{"compound": "Li9NS3", "space_group": "Pm-3m", "method": "DSH", "theoretical Eg^dir [eV]": 4.319}
{"compound": "tetragonal InCuBe2S4", "space_group": "I-42m", "method": "PET-MAD-S 1.6 (machine-learned potential)", "formation energy [eV/atom]": -0.92}
{"compound": "Co2HfSi2", "space_group": "I4/mmm", "method": "PBEsol", "room-temperature resistivity [micro-ohm cm]": 12.5}
{"compound": "cubic YLu3O", "space_group": "Pm-3m", "system": "external pressure of 0.5 GPa", "method": "LDA", "density of states within about 0.2 eV of the Fermi energy [states/eV per atom]": 1.012}
{"compound": "monoclinic scandium oxide", "system": "+0.75% axial strain in the [001] direction", "method": "HSE06", "theoretical band gap [eV]": 5.22, "experiment": "unstrained Sc2O3 (Ia-3): optical gap 5.65 eV (polycrystal, Tauc analysis of the UV absorption edge)"}
{"compound": "ZrAl2", "space_group": "P6/mmm", "method": "PBEsol", "density of states within about 0.2 eV of the Fermi energy [states/eV per atom]": 0.403}
{"compound": "rhombohedral Al2GaIn2As5", "space_group": "R3m", "system": "external pressure of 1 GPa", "method": "r²SCAN+D4+SOC", "theoretical band gap [eV]": 0.61}
{"compound": "Au4AgIn", "space_group": "C2/m", "method": "rev-vdW-DF2", "volume [A^3/atom]": 18.1}
{"compound": "Ti3SnN2", "space_group": "P63/mmc", "method": "PET-MAD-S 1.6 (machine-learned potential)", "minimum optical phonon frequency ω_min at the Γ point (imaginary modes negative) [cm^-1]": 59.24}
{"compound": "MgSc2CSn", "space_group": "P4/mmm", "method": "PBEsol", "density of states within about 0.4 eV of the Fermi energy [states/eV per atom]": 0.200}
{"compound": "cubic Ba3GeO5", "space_group": "P-43m", "method": "PBEsol", "volume [A^3/atom]": 18.8}
{"compound": "orthorhombic K4FrBr5", "space_group": "Immm", "method": "HSE06", "formation energy [eV/atom]": -1.90}
{"compound": "tetragonal calcium nickel nitride (CaNiN)", "space_group": "P42/mmc", "method": "WC", "density of states within about 0.2 eV of the Fermi energy [states/eV per atom]": 0.446}
{"compound": "tetragonal Zn4Au2Pt3Rh3", "space_group": "I4/mmm", "system": "-2.4% axial strain in the [001] direction", "method": "r²SCAN", "minimum optical phonon frequency ω_min at the Γ point (imaginary modes negative) [cm^-1]": 67.83}
{"compound": "SnGe2S6", "space_group": "C2/c", "system": "on the lattice of SnGe2Se6", "method": "PBEsol", "remark": "without LO-TO splitting", "highest-frequency Γ mode without LO–TO splitting [cm^-1]": 391}
{"compound": "cubic InSn3O", "space_group": "Pm-3m", "system": "biaxial ε∥ = +2%, (001) plane", "method": "HSE06", "remark": "without LO-TO splitting", "highest-frequency Γ mode without LO–TO splitting [cm^-1]": 87}
{"compound": "tetragonal ZnAgPd", "space_group": "I4mm", "method": "PET-OMAD-S (machine-learned potential)", "elastic stiffness c44 [GPa]": 72.64, "Poisson's ratio (Voigt–Reuss–Hill average)": 0.363, "vL (polycrystal) [km s⁻¹]": 4.248, "polycrystalline shear wave velocity [km s⁻¹]": 1.970, "θD^el [K]": 269.5}
{"compound": "tetragonal HfScS", "space_group": "P4/nmm", "method": "r²SCAN", "ρλ product along [001] [10⁻¹⁶ Ω m²]": 25.29}
{"compound": "cubic TiZrBa2O6", "space_group": "Fm-3m", "method": "PBEsol", "volume [A^3/atom]": 13.5}
{"compound": "tetragonal HfZnCu2S4", "space_group": "I-42m", "method": "HSE06", "theoretical Eg^dir [eV]": 2.404}
{"compound": "cubic SnZr3O8", "space_group": "P-43m", "method": "rigid-ion Morse (force field)", "volume [A^3/atom]": 11.1}
{"compound": "monoclinic Al2GaNAs2", "space_group": "Cm", "method": "r²SCAN", "calculated density [g/cc]": 4.242, "average nearest-neighbour interatomic distance [angstrom]": 2.181, "avg. distance from Ga to its 3 NNs [angstrom]": 2.237}
{"compound": "tetragonal GaZn2PN4", "space_group": "I-4", "system": "(001)-plane biaxial strain: +3%, cell clamped out of plane", "method": "LDA", "theoretical band gap [eV]": 2.22}
{"compound": "cubic AlPtW6", "space_group": "Pm-3", "method": "PBEsol", "volume [A^3/atom]": 15.4}